P₂Se₅ (P2₁/c, No. 14) | PBEsol | lattice parameter a 6.889 Å | lattice parameter b 20.023 Å | lattice parameter c 5.525 Å | angle between the a and c axes 113.04 °
lanthanum selenide La₃Se₄ (I4̄3d, No. 220) | vdW-DF2 | lattice parameter a 9.397 Å; vs observed: a = 9.06 Å (diffraction)
CdI2-type PdTe₂ | r²SCAN | lattice parameter a 4.086 Å | lattice parameter c 5.202 Å; vs observed: a = 4.028 Å (Cd(OH)2 (C6) type)
A15 Mo3Si (Pm-3n) | SCAN | lattice parameter a 4.876 Å; vs observed: a = 4.888 Å (A15)
NdIr₂ intermetallic (Fd3̄m, No. 227) | vdW-DF3-opt2 | lattice parameter a 7.640 Å; vs observed: a = 7.605 Å (C15 Cu2Mg type)
europium iridium silicide EuIr₂Si₂ (I4/mmm, No. 139) | B3LYP | lattice parameter a 4.153 Å | lattice parameter c 10.509 Å; vs observed: a = 4.084, c = 10.111 Å (300 K, synchrotron powder diffraction)
scheelite-type PbWO4 (I41/a) | rVV10 | lattice parameter a 5.528 Å | lattice parameter c 12.151 Å; vs observed: a = 5.456, c = 11.992 Å (1 K, diffraction)
pyrite-type SiAs2 (Pa-3) | optB86b-vdW | lattice parameter a 6.077 Å; vs observed: a = 6.023 Å (diffraction)
Na3MoO4Cl (P4/nmm) | PBE+U | lattice parameter a 7.591 Å | lattice parameter c 5.404 Å; vs observed: a = 7.494, c = 5.341 Å (296 K, diffraction)
defect chalcopyrite HgIn2Te4 (I-4) | rVV10 | lattice parameter a 6.371 Å | lattice parameter c 12.689 Å; vs observed: a = 6.206 Å (tetragonal, chalcopyrite type)
ruthenium titanium germanide Ru₂TiGe (Fm3̄m, No. 225) | r²SCAN | lattice parameter a 6.039 Å; vs observed: a = 6.034 Å (polycrystal, 300 K, powder X-ray diffraction)
ilmenite-type NiO₃Ti | r²SCAN | lattice parameter a 5.025 Å | lattice parameter c 13.726 Å; vs observed: a = 5.037, c = 13.803 Å (diffraction)
KPb2Cl5 (P21/c) | rev-vdW-DF2 (remark: it relaxed far from the starting structure) | lattice parameter a 8.832 Å | lattice parameter b 7.914 Å | lattice parameter c 12.500 Å | angle between the a and c axes 90.03 °
1T-PtS₂ | HSE06 (remark: it relaxed far from the starting structure) | lattice parameter a 3.527 Å | lattice parameter c 6.468 Å; vs observed: a = 3.544, c = 5.029 Å (CdI2 type)
CdP₂Si chalcopyrite | r2SCAN+D4 | lattice parameter a 5.675 Å | lattice parameter c 10.440 Å; vs observed: a = 5.678, c = 10.431 Å (chalcopyrite, 298 K)
MgCu₂ intermetallic (Fd3̄m, No. 227) | SCAN | lattice parameter a 6.912 Å; vs observed: a = 7.044 Å (cubic)